Simulation summary

Task: estimate the LDA result for C1 O1 [Pnma] (pressure: 1 GPa) (remark: doubtful).
Answer: orientationally averaged effective hole mass (harmonic average) 4.122 m0

Q: What does r²SCAN give for Ca2 Ge1 O4 [Ama2]?
A: The orientationally averaged effective hole mass (harmonic average) is 1.206 m0.

Q: What does r²SCAN+D3(BJ) give for C2H12F6N6Ti [C2/m] (-1.2% biaxial strain in the (001) plane) (remark: doubtful)?
A: The orientationally averaged effective hole mass (harmonic average) is 2.335 m0.

Task: estimate the WC result for S2 Y1 [C2/m].
Answer: orientationally averaged effective hole mass (harmonic average) 1.106 m0

Q: What does r²SCAN give for zincblende GaN ([110] axis strained by +1.6%, remaining dimensions unchanged)?
A: The orientationally averaged effective hole mass (harmonic average) is 0.381 m0, the strain energy is 3.258 meV/atom and the tension-positive uniaxial stress is 5.834 GPa.
Experimentally, unstrained GaN (hexagonal, P63mc) has a hole mass of 0.8 m_e (300 K).

Q: What does r²SCAN give for Au1 O7 Sc1 V2 [C2] (remark: doubtful)?
A: The orientationally averaged effective hole mass (harmonic average) is 2.110 m0.

Q: What does HLE17 give for H1 Na1 S1 [Cmme] (remark: doubtful)?
A: The orientationally averaged effective hole mass (harmonic average) is 1.783 m0.

Q: What does HSE06 give for Cl2 I1 K1 Li2 [I-42m] (in the unit cell of Li2TlICl2) (remark: doubtful)?
A: The orientationally averaged effective hole mass (harmonic average) is 2.203 m0.

Q: What does r²SCAN give for C12H10Cl2HgN2O4 [P-1] (remark: doubtful)?
A: The orientationally averaged effective hole mass (harmonic average) is 2.055 m0.

Task: estimate the AM05 result for Pb3STeSe [C2/m] (remark: doubtful).
Answer: orientationally averaged effective hole mass (harmonic average) 0.129 m0

Task: estimate the HSE06 result for Cd2TeSO8 [P-4m2] (on the lattice of Mg2TeSO8) (remark: doubtful).
Answer: orientationally averaged effective hole mass (harmonic average) 2.525 m0

Task: estimate the PBEsol+D3(BJ) result for LaSO [Cmce] (remark: doubtful).
Answer: orientationally averaged effective hole mass (harmonic average) 0.886 m0

Q: What does LDA give for Al2 Ca2 Te5 [P-3m1]?
A: The orientationally averaged effective hole mass (harmonic average) is 0.412 m0.

Task: estimate the r²SCAN result for Ag1 I1 Ni2 O6 [R3] (remark: not the ground state; doubtful).
Answer: orientationally averaged effective hole mass (harmonic average) 2.096 m0

Task: estimate the r²SCAN+D3(BJ) result for Br1 C7 F4 N1 [Pna21] (pressure: 2 GPa).
Answer: orientationally averaged effective hole mass (harmonic average) 2.368 m0

Task: estimate the LDA result for CS2 [P42/mnm] (at 6 GPa) (remark: doubtful).
Answer: orientationally averaged effective hole mass (harmonic average) 0.505 m0

Task: estimate the PBEsol result for Zr4N2O5 [I4cm].
Answer: orientationally averaged effective hole mass (harmonic average) 1.663 m0

Q: What does r²SCAN+rVV10 give for Cl6 Ge2 Pb1 [C2/m] ([100] axis strained by -3%, remaining dimensions unchanged)?
A: The orientationally averaged effective hole mass (harmonic average) is 1.998 m0.

Q: What does GFN1-xTB (tight binding) give for Se2 W1 [P-6m2] ((0001) in-plane biaxial strain of +3%) (remark: doubtful: it relaxed to a cell whose proportions differ from the given one's by over 8%)?
A: The orientationally averaged effective hole mass (harmonic average) is 0.694 m0, the strain energy is 20.29 meV/atom and the avg. in-plane stress (+ = tension) is 5.306 GPa.
As measured, Se2 W1 (1H monolayer, P63/mmc) has a hole mass of 0.4 m_e (monolayer, doped, scanning SET compressibility).

Task: estimate the GLLB-SC result for I6 Mg1 Sn2 [C2/m].
Answer: orientationally averaged effective hole mass (harmonic average) 1.106 m0

Q: What does r²SCAN-L give for BaNiF6 [R-3m] (+4.5% biaxial strain in the (0001) plane)?
A: The orientationally averaged effective hole mass (harmonic average) is 6.034 m0, the strain energy is 13.90 meV/atom and the avg. in-plane stress (+ = tension) is 3.735 GPa.

Q: What does r²SCAN give for rhombohedral LaGaO3 [R-3c] (remark: doubtful)?
A: The orientationally averaged effective hole mass (harmonic average) is 1.320 m0.

Q: What does rev-vdW-DF2 give for Cd1 H3 I3 S1 [P1] (remark: doubtful)?
A: The orientationally averaged effective hole mass (harmonic average) is 0.981 m0.

Task: estimate the r²SCAN+D3(BJ) result for O2 Sn1 Zn1 [Imma].
Answer: orientationally averaged effective hole mass (harmonic average) 0.824 m0

Task: estimate the r²SCAN result for monoclinic Cu2SiS3 ((001) in-plane biaxial strain of +1.5%).
Answer: orientationally averaged effective hole mass (harmonic average) 0.813 m0, strain energy 4.253 meV/atom and avg. in-plane stress (+ = tension) 2.559 GPa

Task: estimate the TASK result for Mg1 Pb3 Se4 [R-3m].
Answer: orientationally averaged effective hole mass (harmonic average) 0.204 m0

Q: What does PBEsol+D3(BJ) give for HgAl2Po4 [I-4]?
A: The orientationally averaged effective hole mass (harmonic average) is 0.091 m0.

Task: estimate the vdW-DF2 result for Mg2 S2 Se3 Zn3 [Imm2] ((010) biaxial strain, ε_∥ = +2%, ε_⊥ = 0).
Answer: orientationally averaged effective hole mass (harmonic average) 0.429 m0

Q: What does WC give for NaLi2AcSb2 [P-3m1]?
A: The orientationally averaged effective hole mass (harmonic average) is 0.268 m0.

Q: What does r²SCAN give for Pb2 S1 Te3 Zn2 [R3m]?
A: The orientationally averaged effective hole mass (harmonic average) is 0.345 m0.

Q: What does PBEsol give for Mg1 S4 Se2 Zn5 [P3m1] (pressure: 4 GPa)?
A: The orientationally averaged effective hole mass (harmonic average) is 0.396 m0.

Task: estimate the r²SCAN+D3(BJ) result for Mo2 Se3 Te1 [P-6m2].
Answer: orientationally averaged effective hole mass (harmonic average) 0.860 m0